Computed values

CoSb6Te2 (space group P-62m); DFT-PBEsol; DOS at EF: 0.638 states/eV per atom
Pt2Fe3 (space group C2/m, no. 12), on the lattice of Mn2Fe3; DFT-PBE; DOS at EF: 1.125 states/eV per atom; spin polarization near EF: 27.70 %; maximum local spin moment: 2.302 μB
MnCoNi6 (space group P4/mmm, no. 123), -0.8% biaxial strain in the (001) plane; optB88-vdW; DOS at EF: 1.242 states/eV per atom; spin polarization near EF: -61.60 %; maximum local spin moment: 3.209 μB
FeB (iron monoboride) (space group Pnma, no. 62); LAK; DOS at EF: 0.465 states/eV per atom; spin polarization near EF: -48.21 %; maximum local spin moment: 2.251 μB; vs experiment: ordered moment = 1.1 μB (for Fe, 4 K, magnetisation)
Ba2TiNbO6 (space group P4/mmm, no. 123), +2% uniaxial strain along [100]; DFT (LDA); DOS at EF: 0.215 states/eV per atom
antiperovskite Ni3InN; DFT-PBE (remark: doubtful); DOS at EF: 0.411 states/eV per atom
Sn2GeTe3S2Se (space group P3m1, no. 156), on the lattice of Sn2PtTe3S2Se; r2SCAN+rVV10; DOS at EF: 0.391 states/eV per atom
osbornite (titanium nitride), +2% uniaxial strain along [001], other dimensions held; r2SCAN+D3(BJ)-ATM; DOS at EF: 0.419 states/eV per atom; mean Fermi speed: 7.215 10⁵ m/s; E_strain: 7.283 meV atom⁻¹; applied uniaxial stress (σ > 0 for tension): 11.59 GPa
Cu5CoSn2 (space group Pmm2, no. 25); DFT (r2SCAN); DOS at EF: 0.516 states/eV per atom
VCo2 (space group P-3m1, no. 164), on the lattice of VCr2; revTPSS; DOS at EF: 1.554 states/eV per atom; mean Fermi speed: 2.013 10⁵ m/s; spin polarization near EF: -35.34 %; maximum local spin moment: 1.284 μB
CoAg (space group R-3m, no. 166); DFT-PBEsol; DOS at EF: 1.106 states/eV per atom; mean Fermi speed: 3.470 10⁵ m/s; spin polarization near EF: -74.44 %; maximum local spin moment: 1.904 μB
WPt (space group P4/nmm); DFT-PBEsol; DOS at EF: 0.521 states/eV per atom; mean Fermi speed: 5.839 10⁵ m/s; G_VRH: 107.5 GPa; VRH-averaged elastic modulus E: 288.7 GPa; ν (Hill average): 0.343; longitudinal wave velocity of the polycrystalline aggregate: 4.677 km/s
gamma-TiCu, +1% biaxial strain in the (100) plane; DFT-PBEsol; DOS at EF: 0.623 states/eV per atom; mean Fermi speed: 3.923 10⁵ m/s; E_strain: 1.077 meV atom⁻¹; ⟨σ∥⟩ (tension positive): 1.651 GPa
BiGaSe2Te (space group R3m, no. 160); DFT (LDA); DOS at EF: 0.089 states/eV per atom
B1 gallium arsenide; DFT (r2SCAN); DOS at EF: 0.553 states/eV per atom; mean Fermi speed: 8.998 10⁵ m/s; relative energy vs. the sphalerite-type polymorph: 418.8 meV atom⁻¹
VN (space group P63mc); optB88-vdW; DOS at EF: 0.497 states/eV per atom; mean Fermi speed: 2.166 10⁵ m/s
layered LiTiO2, +1.6% uniaxial strain along [1-100]; DFT-PBEsol; DOS at EF: 0.398 states/eV per atom; mean Fermi speed: 4.299 10⁵ m/s; E_strain: 1.966 meV atom⁻¹; applied uniaxial stress (σ > 0 for tension): 4.553 GPa
Pb2HfNbO6 (space group P4mm), at 9 GPa; revPBE; DOS at EF: 0.453 states/eV per atom
Co2Cu2InGa (space group P-6m2, no. 187); DFT (LDA); DOS at EF: 0.708 states/eV per atom; spin polarization near EF: -38.13 %; maximum local spin moment: 0.949 μB
Al4C2Si (space group R3m, no. 160); DFT-PBE; DOS at EF: 0.482 states/eV per atom
ThCr2Si2-type LaCo2P2; DFT (LDA); DOS at EF: 0.911 states/eV per atom; spin polarization near EF: 32.86 %; maximum local spin moment: 0.268 μB; vs experiment: ordered moment = 0.4 μB (tetragonal, for Co)
InSb (space group P4/nmm), on the lattice of InBi; DFT (LDA) (remark: doubtful); DOS at EF: 0.341 states/eV per atom; mean Fermi speed: 5.490 10⁵ m/s
MnCo (space group P4/mmm, no. 123), -3% biaxial strain in the (110) plane, other dimensions held; WC; DOS at EF: 1.147 states/eV per atom; mean Fermi speed: 3.490 10⁵ m/s; spin polarization near EF: 14.50 %; maximum local spin moment: 0.597 μB
Cu2CdSnS4 (space group P-3m1), at 5 GPa; PBE+D3(BJ) (remark: doubtful); DOS at EF: 0.564 states/eV per atom
PtRu2GaAl2 (space group Cmmm, no. 65), on the lattice of PtNi2GaAl2; DFT (r2SCAN); DOS at EF: 0.196 states/eV per atom
PdNiSi (space group F-43m); DFT-PBE; DOS at EF: 0.605 states/eV per atom; mean Fermi speed: 6.744 10⁵ m/s
Zr2Nb3C2N3 (space group Cm, no. 8), +4.5% uniaxial strain along [100], other dimensions held; DFT-PBEsol; DOS at EF: 0.361 states/eV per atom; E_strain: 31.61 meV atom⁻¹; applied uniaxial stress (σ > 0 for tension): 19.02 GPa
Ba2HgFeS4 (space group P4/mmm), +1% biaxial strain in the (110) plane; DFT-PBE; DOS at EF: 0.323 states/eV per atom; spin polarization near EF: -77.10 %; maximum local spin moment: 2.868 μB
Co4FePt3 (space group I4/mmm, no. 139), +3% biaxial strain in the (001) plane; AM05; DOS at EF: 1.145 states/eV per atom; spin polarization near EF: -68.82 %; maximum local spin moment: 2.947 μB
ZrSnSe4 (space group P2/m, no. 10); DFT (LDA); DOS at EF: 0.269 states/eV per atom
PdNiSn2 (space group Pmn21, no. 31), on the lattice of PdNiGe2; DFT-PBEsol; DOS at EF: 0.238 states/eV per atom
NiZnSn2 (space group P-3m1, no. 164), -3% biaxial strain in the (0001) plane; DFT-PBE; DOS at EF: 0.418 states/eV per atom; mean Fermi speed: 8.430 10⁵ m/s; ⟨σ∥⟩ (tension positive): -4.916 GPa